Calculated properties

Within DFT-PBE, vacancy-ordered double perovskite PdRb2Cl6 is found to have a density of 3.085 g/cm³, a mean distance to the nearest neighbour of 2.625 Å, a lattice constant a of 10.18 Å and a mean distance from the Rb site to its 12 nearest neighbours of 3.605 Å. In experiments on it, a = 9.87 Å (cubic).

Ni6BSi2 (space group P-62m) (+1.6% (10-10) biaxial strain) was studied in DFT-PBEsol, where its volume equals 10 Å³/atom. Measurements on unstrained Ni6BSi2 (P-62m) find a volume of 10.38 Å³/atom (diffraction).

GeZrTiO6 (space group P3m1) (lattice fixed to that of HfZrTiO6) was studied in DFT-PBE, where its theoretical smallest direct gap equals 1.593 eV.

Within rSCAN, Fe4C (space group Pm-3m) (FM) is found to have a magnetic moment of 2.0 μB/atom.

TiSiC2 (space group P3m1) was studied in DFT-PBE (remark: doubtful), where its mean electronic relative permittivity equals 14.45 and its long-wavelength refractive index (mean over directions) equals 3.801.

CoNiCu (space group Imm2) (+3% biaxial strain in the (100) plane) was studied in EAM (force field), where its volume equals 12 Å³/atom.

FeLiP (space group P4/nmm) (+1.5% strain applied along the [001] axis) was studied in DFT-PBEsol, where its lowest optical phonon at the zone centre (negative if imaginary) equals 247.4 cm⁻¹.

Within DFT-PBEsol, Li4HgGeO4 (space group C2/m) (at 6 GPa) is found to have a volume of 10 Å³/atom.

ZnPbSSe (space group P3m1) (+1.5% strain applied along the [1-100] axis) was studied in PBE+D3(BJ) (remark: doubtful: the gap is so narrow that the bands may be inverted), where its electron effective mass equals 0.12 m_e.

perovskite BaZrS3 (space group Pnma) was studied in DFT (r2SCAN), where its volume equals 25 Å³/atom.

Within DFT-PBEsol, SnZrHf2O8 (space group I-42m) is found to have a formation energy of -3.1 eV/atom.

Cd2SO (space group P4/mmm) was studied in SevenNet-0 (machine-learned potential), where its formation energy equals -0.6 eV/atom.

Within HSEsol, LuTaO4 (space group P1) (remark: doubtful: it includes the strain energy of another functional's geometry) is found to have an energy relative to the P2/c order of 81.04 meV/atom.

Within DFT-PBE, GaB4N3As2 (space group R3m) (remark: doubtful: it includes the strain energy of another functional's geometry) is found to have a formation energy of 0.0 eV/atom.

IrCaS2O (space group Cmcm) (under 7.5 GPa pressure) was studied in DFT (r2SCAN), where its longest distance from Ir to its first shell of neighbours equals 2.322 Å and its change in volume equals -6.783 %.

Ga3Sc2YN6 (space group C2) (lattice fixed to that of YSc2Al3N6) was studied in DFT (LDA), where its electron effective mass equals 0.44 m_e.

Within hybrid DFT (HSE06), a two-dimensional (2D) nanosheet of Sn3S2Se4 is found to have a theoretical smallest direct gap of 1.570 eV.

Within DFT (LDA), ZnSn7O8 (space group Cm) (uniaxially strained by +2% along [100], zero transverse strain) (remark: doubtful: the k-points may have missed a band edge, or a crossing of bands) is found to have an electron effective mass of 0.48 m_e.

Within GFN1-xTB (tight binding), Ti2CN (space group P4/mmm) (remark: without LO-TO splitting) is found to have a highest zone-center phonon of 503 cm-1.

Within DFT-PBE, HfGeSi2O8 (space group P2) is found to have an energy relative to the C222 order of -9.679 meV/atom.

Within DFT-PBE, TaV2MoO6 (space group R3) (remark: doubtful) is found to have a lattice constant a of 5.006 Å, a lattice constant c of 15.15 Å, a density of 7.195 g/cm³ and a mean distance to the nearest neighbour of 2.037 Å.

Within DFT-PBE, Ge5Si3 (space group Amm2) (under 5 GPa pressure) is found to have a lattice constant a of 3.904 Å, a lattice constant b of 7.813 Å, a lattice constant c of 11.04 Å, a density of 4.412 g/cm³, a mean distance to the nearest neighbour of 2.369 Å and a mean distance from the Si site to its first shell of neighbours of 2.366 Å.

Mo2SSe3 (space group P3m1) was studied in vdW-DF-cx, where its volume equals 20 Å³/atom.

VWS2Te2 (space group P-6m2) was studied in PBE+D3(BJ), where its density equals 7.640 g/cm³, its mean distance to the nearest neighbour equals 2.546 Å, its lattice constant a equals 3.264 Å, its lattice constant c equals 13.05 Å and its mean distance from the V site to its 6 nearest neighbours equals 2.658 Å.